First-principles data

Ni$_{6}$MgSi$_{6}$ (P6/mmm) by DFT-PBE => energy of formation -0.42 eV per atom
GaIn$_{3}$N$_{4}$ (Cm) by DFT-PBEsol (remark: doubtful) => energy of formation -0.10 eV per atom
ZrTiSr$_{2}$Se$_{6}$ (P4/mmm) by MACE-MPA-0 (machine-learned potential) => energy of formation -1.36 eV per atom
SnSi2CGe2 (P3m1) by PET-OMat-S (machine-learned potential) => energy of formation 0.36 eV per atom
WNbTaC$_{3}$ (P3m1) by PET-OMat-S (machine-learned potential) => energy of formation -0.31 eV per atom
Pb$_{4}$SSe$_{3}$ (Imma) by DFT-PBEsol => energy of formation -0.58 eV per atom
PdPtNa$_{4}$F$_{12}$ (R-3m) by PET-MAD-S 1.6 (machine-learned potential) => energy of formation -2.20 eV per atom
ReW$_{3}$S$_{4}$Se$_{4}$ (P-6m2) by DFT (LDA) (remark: doubtful: it includes the strain energy of another functional's geometry) => energy of formation -0.66 eV per atom
nickel dioxide (NiO$_{2}$) (R-3m), C2/m starting geometry by vdW-DF2 => energy of formation -0.92 eV per atom
Sn$_{4}$Se$_{3}$S$_{5}$ (Cm) by PBE+D3(BJ) => energy of formation -0.46 eV per atom
Co2Si (P-62m) by MACE-MPA-0 (machine-learned potential) => energy of formation -0.35 eV per atom [measured: Co2Si (Pnma): formation enthalpy = -115 kJ/mol (298 K)]
CuGaOS (P3m1) by MACE-MPA-0 (machine-learned potential) => energy of formation -0.80 eV per atom
high quartz (silica) by AM05 => energy of formation -2.75 eV per atom [measured: SiO2 (chalcedony, P3121): formation enthalpy = -909.11 kJ/mol (298.15 K)]
Sr2TiSnO6 (Pmm2) by DFT-PBE => energy of formation -2.64 eV per atom
platinum dialuminide (PtAl$_{2}$) (I4/mmm) by PET-OMat-S (machine-learned potential) => energy of formation -0.71 eV per atom [measured: PtAl2 (Fm-3m): formation enthalpy = -252 kJ/mol (quoted from the de Boer and Pretorius compilations)]
HfGeSi$_{2}$O$_{8}$ (Immm) by AM05 (remark: doubtful: it includes the strain energy of another functional's geometry) => energy of formation -2.48 eV per atom
Ni$_{2}$TaTiSi$_{4}$ (P2/m) by DFT-r2SCAN (remark: doubtful: it includes the strain energy of another functional's geometry) => energy of formation -0.40 eV per atom
TiCd (R-3m) by DFT-PBEsol => energy of formation 0.08 eV per atom
Ga$_{2}$In$_{2}$SSe$_{3}$ (P3m1) by PBE+D3(BJ) => energy of formation -0.52 eV per atom
HfSc$_{2}$MgO$_{6}$ (Imm2) by DFT-PBE (remark: doubtful: it includes the strain energy of another functional's geometry) => energy of formation -3.22 eV per atom
TiZr$_{2}$Pb$_{3}$O$_{9}$ (Amm2) by DFT-PBE => energy of formation -2.43 eV per atom
B2 ruthenium aluminide (Pm-3m) by PET-OMAD-S (machine-learned potential) => energy of formation -0.63 eV per atom [measured: formation enthalpy = -120 kJ/mol]
In$_{7}$Cu$_{4}$Sb (R3m) by SevenNet-0 (machine-learned potential) => energy of formation 0.00 eV per atom
PbB$_{2}$GeO$_{6}$ (R-3) by SevenNet-0 (machine-learned potential) => energy of formation -2.00 eV per atom